DFT results

beryllium selenate (I-4) (on the lattice of BeSO4) was studied in rSCAN, where its computed minimum direct energy gap equals 5.708 eV. ordered Ge0.5Si2.5N4 (Pm) was studied in GLLB-SC, where its me* equals 0.43 m0. Within GGA-PBEsol, wüstite (ferrous oxide) (+0.8% biaxial strain in the (111) plane) is found to have a lattice parameter a of 4.248 angstrom, a density of 6.227 g/cm³, a mean nearest-neighbour distance of 2.124 angstrom, a minimum distance from Fe to its nearest neighbors of 2.124 angstrom, a longest center-to-vertex distance in the Fe coordination polyhedron of 2.124 angstrom and a (111) out-of-plane strain of -1.130 %. When unstrained FeO (fcc, Fm-3m) is measured, a = 4.31 Å. When unstrained FeO (wüstite, NaCl type, Fm-3m) is measured, the density is 5.7 g/cm³ (iron-deficient Fe1-xO). K4ZnAsP (R3m) was studied in GGA-PBEsol (remark: doubtful), where its hole eff. mass (directional harmonic avg.) equals 2.253 m0. Ir2Co3 (Immm) (-2.25% biaxial strain in the (001) plane, other dimensions held) was studied in GGA-PBE, where its density of states within about 0.2 eV of the Fermi energy equals 1.257 states/eV per atom, its spin polarization around the Fermi energy equals -23.86 %, its largest atomic spin magnetic moment equals 1.557 Bohr magnetons, its elastic strain energy equals 24.97 meV atom⁻¹ and its average in-plane stress (tensile positive) equals -14.88 GPa. Within GGA-PBEsol, BaCaMn2O6 (P-6m2) (remark: not the ground state) is found to have a largest atomic spin magnetic moment of 2.437 Bohr magnetons. copper(II) telluride (Fm-3m) was studied in rev-vdW-DF2, where its volume per atom equals 20.4 Å³ per atom. Experiment gives CuTe (Pmmn) a volume of 21.37 Å³/atom (diffraction). W2MoReSe8 (P3m1) was studied in PBE+D3(BJ), where its net spin moment equals 0.02 Bohr magnetons per atom. ordered Sn0.25Ge0.75Te (Pm) was studied in rev-vdW-DF2, where its volume per atom equals 29.1 Å³ per atom. zinc-blende SiGe (F-43m) was studied in SevenNet-l3i5 (machine-learned potential), where its GH equals 39.86 GPa, its aggregate Young's modulus Y (VRH) equals 102.4 GPa, its ΔE relative to the WZ phase equals -14.68 meV atom⁻¹, its Voigt-Reuss-Hill Poisson ratio ν_VRH equals 0.284, its empirically predicted hardness HV equals 6.019 GPa and its longitudinal wave speed cL in a polycrystal equals 5.882 km/s. Within MACE-MPA-0 (machine-learned potential), Ca2ZrTiO6 (Amm2) is found to have a wavenumber of the lowest-lying optical phonon at the Brillouin zone centre (negative if imaginary) of -43.42 cm^-1. wurtzite InN (P63mc) (+1.5% biaxial strain in the (10-10) plane) was studied in PBE+D3(BJ) (remark: without LO-TO splitting), where its ω_max(Γ) equals 542 cm^-1. When InN (F-43m) is measured, the highest zone-centre phonon is 457 cm⁻¹ (film, Raman scattering). Within RPBE, RhCoAl2 (P4/mmm) (+1.5% uniaxial strain along [100]) is found to have a wavenumber of the lowest-lying optical phonon at the Brillouin zone centre (negative if imaginary) of 151.4 cm^-1. NiMo (P-6m2) was studied in EAM (force field) (remark: without LO-TO splitting), where its ω_max(Γ) equals 236 cm^-1. Within LAK, a sheet of HfSn2S6 is found to have an electron affinity χ of 5.49 eV. alpha-Ga2O3 (R-3c) (-1.5% biaxial strain in the (0001) plane) was studied in DFT-LDA, where its hole eff. mass (directional harmonic avg.) equals 1.272 m0. Ta2ReMoP4 (Pmm2) was studied in PET-OMAD-S (machine-learned potential), where its ΔHf equals -0.73 eV atom⁻¹. Within revPBE, Zr2Mo2Si3Ge (Pm) (remark: doubtful: it includes the strain energy of another functional's geometry) is found to have a ΔHf of -0.30 eV atom⁻¹. Within GGA-PBEsol, Ca2Hf2SnCl5 (Immm) is found to have a ΔHf of -1.40 eV atom⁻¹. Within r²SCAN, γ-Si3N4 (Fd-3m) (+1.6% biaxial strain in the (110) plane, other dimensions held) is found to have an elastic strain energy of 10.41 meV atom⁻¹ and an average in-plane stress (tensile positive) of 12.72 GPa. gallium(II) telluride (R3m) was studied in PBE+D3(BJ), where its volume per atom equals 29.8 Å³ per atom. As measured, GaTe (C2/m) has a volume of 29.94 Å³/atom (diffraction). rock-salt indium(III) arsenide was studied in r²SCAN, where its density equals 6.851 g/cm³, its mean nearest-neighbour distance equals 2.844 angstrom, its lattice parameter a equals 5.687 angstrom and its average As-site bond length (6 nearest neighbors) equals 2.844 angstrom. In experiments on InAs (cubic, F-43m), the density is 5.67 g/cm³ (298 K). Within DFT-LDA, WC-type molybdenum mononitride (P-6m2) (-2% uniaxial strain along [1-100]) is found to have a density of states within about 0.2 eV of the Fermi energy of 0.518 states/eV per atom, a Fermi velocity averaged over the Fermi surface of 6.578 10⁵ m/s, an elastic strain energy of 7.318 meV atom⁻¹ and an axial stress under uniaxial loading (tensile positive) of -12.09 GPa. δ′-niobium mononitride was studied in GGA-PBE, where its volume per atom equals 10.7 Å³ per atom. Measurements on it find a volume of 10.55 Å³/atom (diffraction). Within bond-order (force field), gallium(III) arsenide is found to have a GH of 40.84 GPa, an aggregate Young's modulus Y (VRH) of 103.7 GPa, a C11 of 118.2 GPa, a C12 of 53.74 GPa, a C44 of 47.84 GPa and a Voigt-Reuss-Hill Poisson ratio ν_VRH of 0.270. In experiments on GaAs (F-43m), the shear modulus is 46.6 GPa, the Young's modulus is 117 GPa, the C11 is 118.8 GPa (single crystal, 293 K, ultrasonic), the C12 is 56.6 GPa (298 K), the C44 is 59.4 GPa (zinc blende, 300 K) and the Poisson's ratio is 0.24. elemental sodium (Im-3m) was studied in GGA-PBEsol, where its bulk modulus equals 8 GPa. When it is measured, the bulk modulus is 6.8 GPa (experimental value quoted from Kittel's table). Within r²SCAN, Ir2B3 (C2/m) (+1.5% uniaxial strain along [001]) is found to have a volume per atom of 10.2 Å³ per atom. Within GGA-PBE, LuGa3 (Pm-3m) is found to have a ΔHf of -0.48 eV atom⁻¹. Experimentally, it has a formation enthalpy of -209 kJ/mol (high-temperature direct synthesis calorimetry). Within GW (G₀W₀@PBE), CsKHCl (P4mm) (+2.4% uniaxial strain along [001], other dimensions held) is found to have a computed minimum direct energy gap of 5.605 eV. iron(III) antimonate (F222) (+1.6% biaxial strain in the (100) plane) was studied in r²SCAN, where its largest atomic spin magnetic moment equals 3.845 Bohr magnetons, its elastic strain energy equals 6.516 meV atom⁻¹ and its average in-plane stress (tensile positive) equals 5.141 GPa. Within r2SCAN+rVV10, cubic perovskite yttrium monoaluminate (Pm-3m) is found to have a hole eff. mass (directional harmonic avg.) of 0.750 m0, a GH of 157.8 GPa, an aggregate Young's modulus Y (VRH) of 383.9 GPa, a C11 of 418.7 GPa and a C12 of 129.3 GPa. Within SCAN, NaCrSe2 (R-3m) (+1.5% shear strain between [0001] and [1-100]) is found to have a largest atomic spin magnetic moment of 3.069 Bohr magnetons. As measured, unstrained NaCrSe2 (R-3m) has an ordered moment of 2.3 μB (for Cr, neutron diffraction).